Simulation summary

AsRbS3 (Immm) / HSE06 / formation energy -0.5 eV/atom
AlPdAg$_{2}$Sc$_{4}$ (R$\bar{3}$m) / PBEsol / volume 19 Å³/atom
Au$_{2}$Nb (P6/mmm), -4.5% (11$\bar{2}$0) biaxial strain / PET-MAD-S 1.6 (machine-learned potential) / volume 16 Å³/atom [measured: unstrained Au2Nb (P6/mmm): volume = 16.89 Å³/atom (diffraction)]
SnRb$_{2}$BrI$_{3}$ (I4mm), in the Cs$_{2}$SnBrI$_{3}$ lattice / HSE06 / calculated smallest direct gap 1.397 eV
TiNb$_{5}$C$_{3}$N$_{3}$ (P3m1) / PET-OMat-S (machine-learned potential) / bulk modulus 271 GPa
ZnFe$_{4}$Ta (F$\bar{4}$3m) / PBEsol+SOC / magnetic moment 1.0 μB/atom
Ni3Sb (P63/mmc), at 15 GPa / r2SCAN / volume 12 Å³/atom [measured: Ni3Sb (Pmmn) at ambient pressure: volume = 13.02 Å³/atom (diffraction)]
Ga$_{2}$BPAs$_{2}$ (Imm2), +2% (001) biaxial strain / r²SCAN+D3(BJ) / volume 19 Å³/atom
magnesium tantalate (P4$_{2}$/mnm), -3% (001) biaxial strain / DSH / calculated band gap 5.5 eV [measured: MgTa2O6 (P42/mnm): optical gap = 4.28 eV (at an unstated temperature, from the absorption edge in transmission, on a single crystal)]
Hg$_{3}$MgSTe$_{3}$ (Pmm2) / PBEsol / volume 31 Å³/atom
CdAgPS$_{4}$ (I$\bar{4}$), in the NaCdPS$_{4}$ lattice / evGW0@r²SCAN / calculated band gap 3.1 eV
Al2SbAs (R-3m) / PET-OMat-S (machine-learned potential) / elastic constant C44 25.90 GPa / Poisson's ratio (Hill average) 0.262 / Vickers hardness (empirical estimate) 4.485 GPa / longitudinal speed of sound in a polycrystal 4.948 km/s / transverse speed of sound in a polycrystal 2.808 km/s / elastic Debye temperature 307.5 K